Calculated properties

## D022 TaPd3 (I4/mmm, tetragonal), magnesium incorporated on the palladium sublattice (site 1 of 2), 1 in 27
OFR2 results
density of states within about 0.4 eV of the Fermi level: 0.425 states/eV per atom

## holmium orthovanadate (HoVO4) (I41/a, tetragonal), (001) surface plane, 11.1 Å film
HSE12s results
computed band gap: 4.56 eV
experiment: bulk HoVO4 (I41/amd): band gap 3.79 eV (optical absorption)

## silver aluminate (AgAlO2) (Pna21, orthorhombic)
HSE12 results
computed widest gap near the Fermi level: 2.874 eV
computed gap between filled and empty levels: 2.874 eV
experiment: band gap 2.95 eV (orthorhombic β)

## Cu2SiS2Se (010) surface (Imm2, orthorhombic), 11.0 Å film
vdW-DF-cx results
ionization energy: 4.60 eV

## Y3CuAl3Si2 (P31m, trigonal), tin incorporated on the aluminum sublattice, 1 in 9
v2-sregTM results
density of states within about 0.4 eV of the Fermi level: 0.387 states/eV per atom

## SrCu3Ge2 (C2/m, monoclinic)
PET-OMAD-S (machine-learned potential) results
bulk modulus: 74 GPa

## MnNiSe2O8 (P-3m1, trigonal)
DFT (r2SCAN) results
remark: not the ground state
computed widest gap near the Fermi level: 2.192 eV
computed gap between filled and empty levels: 2.192 eV

## Sr3Pd4Sb4 (Pmmm, orthorhombic), neutral strontium interstitial, 33-atom cell
r²SCAN+SOC results
density of states within about 0.4 eV of the Fermi level: 0.288 states/eV per atom

## Ba2Pd4SnSb3 (P-4m2, tetragonal), neutral antimony vacancy defect (5-fold site), 30-atom cell
hybrid DFT (HSE06) results
density of states within about 0.4 eV of the Fermi level: 0.385 states/eV per atom

## NbNiCuAl (F-43m)
DFT-PBEsol results
density of states within about 0.4 eV of the Fermi level: 0.576 states/eV per atom

## Sr3Ir4Sn4 (I-42m), neutral Ir-on-Sn antisite, 33-atom cell, from the pure elements
PET-OMat-S (machine-learned potential) results
formation energy: 1.65 eV

## InSnTe (R-3m, rhombohedral)
SG4 results
remark: doubtful: it includes the strain energy of another functional's geometry
formation energy: -0.14 eV per atom

## PtNi2Cu3Al6 (P4mm, tetragonal), silver incorporated on the nickel sublattice (site 1 of 2), 1 in 8
DFT (r2SCAN) results
substitution energy: 1.73 eV

## BaCaZn2Sn2 (C2/m, monoclinic)
DFT (r2SCAN) results
remark: doubtful: it relaxed to a cell whose proportions differ from the given one's by over 8%
density of states within about 0.4 eV of the Fermi level: 0.214 states/eV per atom

## MoVPtWSe8 (P2, monoclinic)
MS2 results
density of states within about 0.4 eV of the Fermi level: 0.433 states/eV per atom

## Mg3MoO6 (R-3, rhombohedral), neutral magnesium interstitial, 40-atom cell
vdW-DF results
remark: doubtful: a missing or small moment may come from starting with too little spin, or none
net spin moment of the cell: 0.000 μB
largest spin moment on one atom: 0.000 μB

## WMoS3Se (Imm2), Bi substituting for Mo (site 1 of 2), 1 in 4
DFT (LDA) results
remark: doubtful
net spin moment of the cell: 0.084 μB
largest spin moment on one atom: 0.021 μB

## LaAu2ZnGa2 (10-10) surface (P-3m1, trigonal), 11.4 Å film
hybrid DFT (HSE06) results
work function: 4.39 eV

## Tl2MnSnTe4 (100) surface (I-42m, tetragonal), 12.6 Å film
hybrid DFT (HSE06) results
remark: not the ground state
ionization energy: 5.73 eV

## NaMgCuF6 (P312, trigonal)
hybrid DFT (HSE06) results
formation energy: -2.58 eV per atom

## Ca4SnP (101) surface (P4/mmm, tetragonal), 12.3 Å film
HISS+SOC results
computed band gap: 0.00 eV

## CsInVCl6 (11-20) surface (P312, trigonal), 6.5 Å film
DFT (r2SCAN) results
remark: not the ground state
largest spin moment on one atom: 2.489 μB

## BaMg3 (Fm-3m, cubic)
PET-MAD-S 1.6 (machine-learned potential) results
formation energy: -0.01 eV per atom

## BaCaCdSb2 (Cmc21), neutral Ba vacancy, 30-atom cell, from the pure elements
DFT (LDA) results
remark: doubtful: it includes the strain energy of another functional's geometry
formation energy: 4.05 eV